gray elemental selenium, -3% biaxial strain in the (10-10) plane; PET-OMat-S+D3(BJ) (machine-learned potential); V/N: 24.7 Å³ per atom; vs experimental value: unstrained Se (P3221): volume = 27.10 Å³/atom (diffraction)
Al<sub>6</sub>NbMo (C2/m); TM (remark: doubtful: it includes the strain energy of another functional's geometry); formation energy: -0.36 eV/atom
Sn2Ge4Se2TeS3 (Cm); HSE (remark: doubtful: it relaxed to a cell whose proportions differ from the given one's by over 8%); formation energy: -0.19 eV/atom
magnesium monoxide (Cmc2<sub>1</sub>); r²SCAN; Debye temperature from elastic constants: 602.7 K; vs experimental value: MgO (Fm-3m): Debye temperature = 941 K
NiSrSi<sub>2</sub> (R3m); mBEEF; V/N: 19.3 Å³ per atom
Co4HfTiSi4 (Cmmm); MACE-MPA-0 (machine-learned potential); compression modulus: 183 GPa
Sc2TiSe4 (Cmmm); PBEsol+DMFT; calculated band gap E<sub>g</sub>: 0.00 eV
TiSi (P4/mmm), on the lattice of TiAl; rev-vdW-DF2; density of states within about 0.2 eV of the Fermi energy: 0.564 states/eV per atom
Pb<sub>2</sub>SnSiO<sub>8</sub> (Cmmm); evGW@r²SCAN; calculated band gap E<sub>g</sub>: 0.73 eV
Ca<sub>2</sub>SrAs<sub>2</sub> (P-3m1); HSE; calculated E<sub>g</sub> (direct): 2.408 eV
YLuV2O8 (I-4), on the lattice of LuInV2O8; GGA-PBEsol; mean distance to the closest neighbouring atom: 1.811 Å; ⟨d<sub>NN</sub>⟩ (Y site, 8-fold coordination): 2.313 Å
CoBe<sub>5</sub> (F-43m); r²SCAN; intrinsic resistivity at 300 K: 16.0 μΩ cm